Q: What does optB88-vdW give for tetragonal GaNiMg in I4mm?
A: The density of states within about 0.2 eV of the Fermi level is 0.368 states/eV per atom and the mean Fermi velocity is 6.044 10⁵ m/s.

Q: What does HSE06 give for ScNb2Zn in P4/mmm?
A: The density of states within about 0.2 eV of the Fermi level is 0.810 states/eV per atom.

Q: What does HISS give for orthorhombic AlAgSc2 in Cmcm?
A: The density of states within about 0.2 eV of the Fermi level is 0.484 states/eV per atom.

Q: What does HSE06 give for HfIrCu in Cmcm (-0.75% biaxial strain in the (010) plane)?
A: The density of states within about 0.2 eV of the Fermi level is 0.448 states/eV per atom, the energy relative to the unstrained cell is 1.429 meV/atom and the mean in-plane stress, positive in tension is -2.059 GPa.

Task: estimate the HISS result for trigonal Mo4TaNb in P3m1.
Answer: density of states within about 0.2 eV of the Fermi level 0.404 states/eV per atom

Task: estimate the r2SCAN+SOC result for rhombohedral Pt4SiP in R-3m.
Answer: density of states within about 0.2 eV of the Fermi level 0.667 states/eV per atom

Task: estimate the optPBE-vdW result for beta1-AlCu3.
Answer: density of states within about 0.2 eV of the Fermi level 0.272 states/eV per atom and mean Fermi velocity 11.85 10⁵ m/s

Q: What does PBEsol give for hexagonal Hf4C2SiSn in P-6m2?
A: The density of states within about 0.2 eV of the Fermi level is 0.304 states/eV per atom, the shear modulus (Hill average) is 103.6 GPa, the Young's modulus (Hill average) is 255.7 GPa, the elastic constant C11 is 282.4 GPa, the elastic constant C12 is 77.33 GPa and the elastic constant C13 is 110.3 GPa.

Task: estimate the HSE06 result for SrGa2 in P6/mmm.
Answer: density of states within about 0.2 eV of the Fermi level 0.353 states/eV per atom and mean Fermi velocity 6.353 10⁵ m/s

Q: What does LDA give for orthorhombic V3WN4 in Pmm2?
A: The density of states within about 0.2 eV of the Fermi level is 0.334 states/eV per atom.

Q: What does optB88-vdW give for cubic InIrMn2 in F-43m (remark: not the ground state)?
A: The density of states within about 0.2 eV of the Fermi level is 0.926 states/eV per atom, the mean Fermi velocity is 2.408 10⁵ m/s, the spin polarisation near the Fermi level is -48.91 % and the largest spin moment on one atom is 3.642 μB.

Q: What does PBEsol give for cubic Ni4LiSb in F-43m?
A: The density of states within about 0.2 eV of the Fermi level is 0.892 states/eV per atom, the shear modulus (Hill average) is 47.81 GPa, the Young's modulus (Hill average) is 129.4 GPa, the elastic constant C11 is 191.8 GPa, the elastic constant C12 is 124.2 GPa and the elastic constant C44 is 60.28 GPa.

Task: estimate the r2SCAN result for rhombohedral Au3Sr2Ge in R-3m (under biaxial strain of -1.5% in the (0001) plane).
Answer: density of states within about 0.2 eV of the Fermi level 0.406 states/eV per atom, energy relative to the unstrained cell 4.281 meV/atom and mean in-plane stress, positive in tension -2.054 GPa

Task: estimate the LDA result for NaCl-type ZnTe.
Answer: density of states within about 0.2 eV of the Fermi level 0.490 states/eV per atom, mean Fermi velocity 7.109 10⁵ m/s and energy relative to the zinc blende structure 247.3 meV/atom

Q: What does r2SCAN give for tetragonal CuAgInPd in P4mm?
A: The density of states within about 0.2 eV of the Fermi level is 0.308 states/eV per atom, the mean Fermi velocity is 9.156 10⁵ m/s, the Drude plasma energy (mean over directions) is 7.502 eV, the Drude plasma energy (in the basal plane) is 7.638 eV, the Drude plasma energy (along c) is 7.223 eV and the resistivity times mean free path, ρλ (mean over directions) is 9.237 10⁻¹⁶ Ω m².

Task: estimate the r2SCAN result for trigonal IrRuMoO6 in P3m1 ((0001)-plane biaxial strain: +1%, cell clamped out of plane).
Answer: density of states within about 0.2 eV of the Fermi level 0.248 states/eV per atom, spin polarisation near the Fermi level 11.68 %, largest spin moment on one atom 1.378 μB, energy relative to the unstrained cell 4.190 meV/atom and mean in-plane stress, positive in tension 6.763 GPa

Task: estimate the r2SCAN-L result for SrTiNiAs2 in I-4m2.
Answer: density of states within about 0.2 eV of the Fermi level 0.210 states/eV per atom

Q: What does r2SCAN give for monoclinic MoTa3As4 in C2?
A: The density of states within about 0.2 eV of the Fermi level is 0.445 states/eV per atom.

Q: What does r2SCAN give for tetragonal YSi2 (under biaxial strain of +3% in the (110) plane)?
A: The density of states within about 0.2 eV of the Fermi level is 0.388 states/eV per atom, the energy relative to the unstrained cell is 17.56 meV/atom and the mean in-plane stress, positive in tension is 4.687 GPa.

Q: What does MS1 give for orthorhombic Ni2Nb in Immm?
A: The density of states within about 0.2 eV of the Fermi level is 0.696 states/eV per atom and the mean Fermi velocity is 3.715 10⁵ m/s.

Task: estimate the r2SCAN result for Sc3Si5 in P-62m.
Answer: density of states within about 0.2 eV of the Fermi level 0.361 states/eV per atom

Task: estimate the MGGAC result for orthorhombic CoMnLa2Si6 in Amm2.
Answer: density of states within about 0.2 eV of the Fermi level 0.404 states/eV per atom

Task: estimate the PBEsol result for tetragonal Ni2BaP2 in I4/mmm (under 4.5 GPa).
Answer: density of states within about 0.2 eV of the Fermi level 0.726 states/eV per atom

Task: estimate the LDA (VWN) result for MnAu4 in I4/m.
Answer: density of states within about 0.2 eV of the Fermi level 0.328 states/eV per atom, spin polarisation near the Fermi level -7.36 % and largest spin moment on one atom 3.969 μB
When it is measured, the ordered moment is 4.15 μB (for Mn).

Q: What does vdW-DF-C09 give for orthorhombic Fe2Sr3O5 in Immm (under 6 GPa)?
A: The density of states within about 0.2 eV of the Fermi level is 0.505 states/eV per atom, the spin polarisation near the Fermi level is -65.15 % and the largest spin moment on one atom is 2.663 μB.
In the lab, Fe2Sr3O5 (Immm) shows an ordered moment of 2.76 μB (for Fe, at 1.4 K, by neutron diffraction, on a powder).

Q: What does PBEsol+SOC give for rhombohedral Y2AsTe in R3m (in the Sc2AsTe lattice)?
A: The density of states within about 0.2 eV of the Fermi level is 0.472 states/eV per atom and the mean Fermi velocity is 4.131 10⁵ m/s.

Q: What does HISS give for SrZn2In in F-43m?
A: The density of states within about 0.2 eV of the Fermi level is 0.323 states/eV per atom, the elastic constant C11 is 53.05 GPa, the elastic constant C12 is 30.67 GPa and the elastic constant C44 is -2.74 GPa.

Q: What does r2SCAN give for trigonal Rh2Zn7 in P-31m?
A: The density of states within about 0.2 eV of the Fermi level is 0.568 states/eV per atom.

Q: What does BEEF-vdW give for orthorhombic MnTi3 in Immm (under 3 GPa)?
A: The density of states within about 0.2 eV of the Fermi level is 0.965 states/eV per atom and the mean Fermi velocity is 2.670 10⁵ m/s.

Q: What does r2SCAN give for A15 PdV3 in Pm-3n?
A: The density of states within about 0.2 eV of the Fermi level is 1.502 states/eV per atom, the shear modulus (Hill average) is 88.81 GPa, the Young's modulus (Hill average) is 233.9 GPa, the elastic constant C11 is 384.7 GPa, the elastic constant C12 is 126.9 GPa and the elastic constant C44 is 68.94 GPa.

Task: estimate the r2SCAN result for tetragonal Ni2TiSi2 in I4/mmm (under 10 GPa).
Answer: density of states within about 0.2 eV of the Fermi level 0.692 states/eV per atom

Task: estimate the LDA result for orthorhombic Al4Cu2NiPt in Pmmm.
Answer: density of states within about 0.2 eV of the Fermi level 0.235 states/eV per atom